First-principles data

MgPd5 (Cmmm), at 4.5 GPa
functional: DFT-HSE06
average DOS within approximately ±0.2 eV of the Fermi level: 0.581 states/eV per atom

KAlSe2O8 (#12)
functional: DFT-PBEsol
V/N: 14.4 Å³/atom

Cd2Mg2S3Te (#160)
functional: DFT-PBEsol
remark: doubtful: two programs disagree under PBEsol
c-axis phonon thermal conductivity κph at T = 300 K: 1.620 W/m·K

NiAs-type BaO, +2% biaxial strain parallel to (10-10)
functional: vdW-DF2
calculated band gap: 2.49 eV
observed: unstrained BaO (rocksalt, Fm-3m): band gap 4.0 eV

Cs4H4TeSSe2 (#8)
functional: SevenNet-0+D3(BJ) (machine-learned potential)
bulk modulus B: 9 GPa

In2Al2P3As (#115), fixed In2Ga2P3As cell
functional: DFT-HSE06
lowest Γ-point phonon frequency excluding acoustic modes (imaginary reported as negative): 55.58 cm-1

Rb4K2OTe2 (#139)
functional: DFT-r2SCAN
calculated band gap: 1.83 eV

InGeO3 (P-31m)
functional: DFT-r2SCAN
static dielectric constant κ: 8.8

In2Si2S3O3 (#1)
functional: rev-vdW-DF2
calculated band gap: 1.63 eV

SiO2 (#72)
functional: DFT-PBEsol
formation energy per atom: -2.85 eV atom⁻¹
observed: SiO2 (phase not stated): formation enthalpy -910.9 kJ/mol (298 K)

SnPbAuCl7 (P1)
functional: DFT-PBEsol
formation energy per atom: -0.85 eV atom⁻¹

Hg3S2Se (#71), fixed Cd3S2Se cell
functional: MACE-MPA-0 (machine-learned potential)
lowest Γ-point phonon frequency excluding acoustic modes (imaginary reported as negative): 34.33 cm-1

Ba2FeAuN (#123)
functional: SevenNet-0 (machine-learned potential)
elastic modulus C44: 6.63 GPa
polycrystalline Poisson's ratio ν (Hill average): 0.318
polycrystalline longitudinal sound velocity: 2.642 km/s
isotropic aggregate VS: 1.365 km/s
ΘD (elastic): 155.4 K

KTlGeCl6 (#216)
functional: vdW-DF
formation energy per atom: -1.56 eV atom⁻¹

Ru2Ti2CN (#6)
functional: DFT-PBEsol
remark: doubtful: it relaxed to a cell whose proportions differ from the given one's by over 8%; without LO-TO splitting
highest phonon wavenumber at q = 0 (without LO–TO splitting): 695 cm-1

CrC (Fm-3m), +1.6% biaxial strain in the (110) plane, other dimensions held
functional: r²SCAN+SOC
magnetization M: 0.96 μ_B/atom

Mg2LaTaO6 (#148)
functional: DFT-r2SCAN
remark: doubtful
harmonic mean of the directional hole effective masses: 2.713 mₑ

RuPt (#123), shear strain of +1.8% between the [100] and [001] directions
functional: DFT-PBEsol
lowest Γ-point phonon frequency excluding acoustic modes (imaginary reported as negative): 160.4 cm-1

r-BN (R3m)
functional: DFT-HSE06
calculated Eg (direct): 6.120 eV
observed: BN (hexagonal (layered), P63/mmc): smallest direct gap 6.42 eV (film, 300 K, photocurrent excitation spectroscopy)

WMo7 (#65)
functional: PET-OMAD-S (machine-learned potential)
formation energy per atom: 0.00 eV atom⁻¹

Mg2HfTiN4 (P2/m), +1.5% uniaxial strain along [001]
functional: DFT-HSE06
longest Mg bond length in the first coordination shell: 2.294 angstrom
mean ε_trans: -0.251 %

Sc4Au3In (#166), +2% biaxial strain in (10-10), no Poisson relaxation
functional: DFT-PBEsol
remark: without LO-TO splitting
highest phonon wavenumber at q = 0 (without LO–TO splitting): 211 cm-1

TaCoCu4 (#216)
functional: DFT-r2SCAN
remark: doubtful: a missing or small moment may come from starting with too little spin, or none
formation energy per atom: 0.12 eV atom⁻¹

MoP2 (#36), uniaxial [100] strain of -1.5%
functional: DFT-PBEsol
lowest Γ-point phonon frequency excluding acoustic modes (imaginary reported as negative): 216.6 cm-1